Calculated properties

| compound | space group | theory | V/N [Å3/atom] | experiment |
|---|---|---|---|---|
| Sb3Te2S2 | C2/m | r2SCAN+rVV10 | 29.6 | - |
| Heusler Co₂FeSn | Fm3̄m, No. 225 | r2SCAN meta-GGA | 13.2 | - |
| half-Heusler ScNiSb | F4̄3m, No. 216 | r2SCAN meta-GGA | 18.7 | - |
| Ca₂MgHgS₄ | I4̄2m, No. 121 | r2SCAN meta-GGA | 27.4 | - |
| NaLiS | P4/nmm, No. 129 | r2SCAN meta-GGA | 17.4 | - |
| MnNi₃Ga | Immm, No. 71 | r2SCAN meta-GGA | 11.6 | - |
| CaAl₂Ge₂ | P3̄m1, No. 164 | r2SCAN meta-GGA | 21.5 | volume 21.68 Å³/atom (293 K, diffraction) |
| HfFe₃Co₈Ga₄ | R3̄m, No. 166 | r2SCAN meta-GGA | 11.9 | - |